Computed values

Crystal	Space group	Case	Functional	Result	measured
CrMo$_{4}$Ta$_{3}$	P4/mmm	$\mathrm{Co_{Cr}}$, substituted fraction x = 1/4	r²SCAN	lattice constant a 3.174 Å; lattice constant c 12.65 Å; mean distance from the doped site to its 8 nearest neighbours 2.676 Å; change in volume per atom 0.081 %	-
Ga$_{2}$CuTe$_{4}$	P$\bar{4}$2m	-	r²SCAN	lattice constant a 5.755 Å; lattice constant c 6.243 Å	-
V$_{3}$TiO$_{8}$	Pm	-	r²SCAN	lattice constant a 5.756 Å; lattice constant b 3.671 Å; lattice constant c 8.903 Å	-
MgSiO$_{3}$ post-perovskite	Cmcm	-	PBEsol	lattice constant a 2.692 Å; lattice constant b 9.113 Å; lattice constant c 6.668 Å	-
ordered WS$_{1.5}$Te$_{0.5}$	Cm	-	r²SCAN+D3(BJ)	lattice constant a 13.23 Å; lattice constant b 3.258 Å; lattice constant c 5.607 Å; density 8.200 g/cm³; mean distance to the nearest neighbour 2.454 Å; β of the conventional cell 97.52 °	-
Sr$_{3}$Si$_{5}$	P31m	$\mathrm{Ge_{Si}}$ (8-fold site), substituted fraction x = 1/15	r²SCAN	lattice constant a 7.199 Å; lattice constant c 4.548 Å; mean distance from the doped site to its 2 nearest neighbours 2.441 Å; change in volume per atom 0.284 %	-
Al$_{2}$CuTi	R$\bar{3}$m	$\mathrm{Ni_{Cu}}$ (next to 6 Cu and 6 Ti), substituted fraction x = 1/8	r²SCAN	lattice constant a 2.830 Å; lattice constant c 52.00 Å; mean distance from the doped site to its 12 nearest neighbours 2.744 Å; change in volume per atom -0.593 %	-
RhAgTe4	P2/m	Cd substituting for Ag, 1 in 4	r²SCAN	lattice constant a 5.307 Å; lattice constant b 4.081 Å; lattice constant c 7.576 Å; mean distance from the doped site to its 6 nearest neighbours 3.006 Å; change in volume per atom 0.746 %	-
β-Sr$_{2}$SiO$_{4}$	-	$\mathrm{Pb_{Si}}$, substituted fraction x = 1/4	HSE06	lattice constant a 5.822 Å; lattice constant b 7.199 Å; lattice constant c 11.21 Å; mean distance from the doped site to its 4 nearest neighbours 2.030 Å; change in volume per atom 6.120 %	-
ordered Mg$_{0.25}$Hg$_{0.25}$Zn$_{0.5}$S	I$\bar{4}$2m	$\mathrm{Cu_{Hg}}$, substituted fraction x = 1/4	r²SCAN	lattice constant a 5.488 Å; lattice constant c 11.30 Å; mean distance from the doped site to its 4 nearest neighbours 2.321 Å; change in volume per atom -2.317 %	-
Ba2SeTe	Pmmn	-	r²SCAN	lattice constant a 4.827 Å; lattice constant b 6.882 Å; lattice constant c 9.714 Å	-
Hf$_{3}$Sc$_{5}$N$_{8}$	R$\bar{3}$m	-	r²SCAN	lattice constant a 6.370 Å; lattice constant c 15.61 Å	-
RhRu$_{4}$Sc$_{5}$	P4/mmm	$\mathrm{Zr_{Sc}}$ (site 2 of 3), substituted fraction x = 1/20	r²SCAN	lattice constant a 3.200 Å; lattice constant c 15.98 Å; mean distance from the doped site to its 8 nearest neighbours 2.763 Å; change in volume per atom 0.301 %	-
Zn$_{2}$Co$_{2}$Cr	I4/mmm	-	r²SCAN	lattice constant a 2.583 Å; lattice constant c 17.31 Å	-
SnCuCoSc	F$\bar{4}$3m	$\mathrm{Fe_{Cu}}$, substituted fraction x = 1/8	r²SCAN	lattice constant a 6.237 Å; mean distance from the doped site to its 8 nearest neighbours 2.674 Å; change in volume per atom -0.728 %	-
HfY$_{4}$N$_{5}$	I4/m	$\mathrm{P_{N}}$ (next to 2 Hf and 4 Y), substituted fraction x = 1/15	r²SCAN	lattice constant a 7.698 Å; lattice constant c 4.856 Å; mean distance from the doped site to its 6 nearest neighbours 2.570 Å; change in volume per atom 3.634 %	-
AcBr$_{2}$I	Cmcm	-	r²SCAN+D3(BJ)	lattice constant a 4.769 Å; lattice constant b 12.13 Å; lattice constant c 9.425 Å	-
Ga2AlAsSb2	Pm	Mg substituting for Ga (site 1 of 4), 1 in 8	r²SCAN	lattice constant a 7.357 Å; lattice constant b 4.220 Å; lattice constant c 10.50 Å; mean distance from the doped site to its 4 nearest neighbours 2.713 Å; change in volume per atom 1.060 %	-
PoO$_{2}$	Fm$\bar{3}$m	$\mathrm{Te_{Po}}$, substituted fraction x = 1/16	r²SCAN	lattice constant a 5.445 Å; mean distance from the doped site to its 8 nearest neighbours 2.331 Å; change in volume per atom -0.455 %	-
Ni$_{2}$Pt$_{9}$Co	P4/mmm	$\mathrm{Zn_{Ni}}$, substituted fraction x = 1/8	r²SCAN	lattice constant a 3.860 Å; lattice constant c 11.60 Å; mean distance from the doped site to its 12 nearest neighbours 2.743 Å; change in volume per atom 0.307 %	-
NaNCO	R3m	-	PBEsol	lattice constant a 3.605 Å; lattice constant c 15.08 Å	a = 3.576, c = 15.1 Å
HgCd$_{6}$Se$_{7}$	R3m	-	HSE06	lattice constant a 4.349 Å; lattice constant c 74.51 Å	-
Al$_{4}$Pd$_{2}$LaSi	P4/nmm	-	r²SCAN	lattice constant a 5.980 Å; lattice constant c 8.281 Å	-
TiW7	Im-3m	Zr substituting for Ti, 1 in 4	r²SCAN	lattice constant a 6.345 Å; mean distance from the doped site to its 8 nearest neighbours 2.780 Å; change in volume per atom 0.917 %	-
L21 GaCo$_{2}$Fe	-	$\mathrm{Cr_{Fe}}$, x_Cr = 12.5%	PBEsol	lattice constant a 5.638 Å; mean distance from the doped site to its 8 nearest neighbours 2.452 Å; change in volume per atom 0.064 %	-
Cr$_{4}$SrSe$_{8}$	R$\bar{3}$m	vanadium replacing Cr (site 1 of 2), substituted fraction x = 1/8	PBEsol	lattice constant a 7.034 Å; lattice constant c 21.94 Å; mean distance from the doped site to its 6 nearest neighbours 2.478 Å; change in volume per atom -0.344 %	-
CuAu$_{2}$	Pnma	-	PBEsol	lattice constant a 5.570 Å; lattice constant b 4.015 Å; lattice constant c 8.296 Å; density 16.38 g/cm³; mean distance to the nearest neighbour 2.690 Å; shortest distance between two atoms 2.685 Å	-
Ba3SnN	Pm-3m	Bi substituting for Sn, 1 in 8	r²SCAN	lattice constant a 5.535 Å; mean distance from the doped site to its 12 nearest neighbours 3.922 Å; change in volume per atom 0.044 %	-
TiAl3-type Pd3In	I4/mmm	-	r²SCAN	lattice constant a 4.121 Å; lattice constant c 7.531 Å	a = 4.1, c = 7.476 Å
PtCa$_{2}$Ge$_{3}$	P6/mmm	$\mathrm{Ba_{Ca}}$ (next to 8 Ge and 4 Pt), substituted fraction x = 1/8	r²SCAN	lattice constant a 8.498 Å; lattice constant c 4.324 Å; mean distance from the doped site to its 12 nearest neighbours 3.343 Å; change in volume per atom 3.324 %	-
Ga$_{4}$Zr$_{5}$	P6$_{3}$/mcm	-	r²SCAN	lattice constant a 8.385 Å; lattice constant c 5.739 Å	a = 8.35, c = 5.757 Å (Ti5Ga4 type)
FeMo$_{2}$B$_{2}$	P4/mbm	$\mathrm{Zn_{Fe}}$, substituted fraction x = 1/6	PBEsol	lattice constant a 5.717 Å; lattice constant c 3.145 Å; mean distance from the doped site to its 4 nearest neighbours 2.355 Å; change in volume per atom 0.748 %	-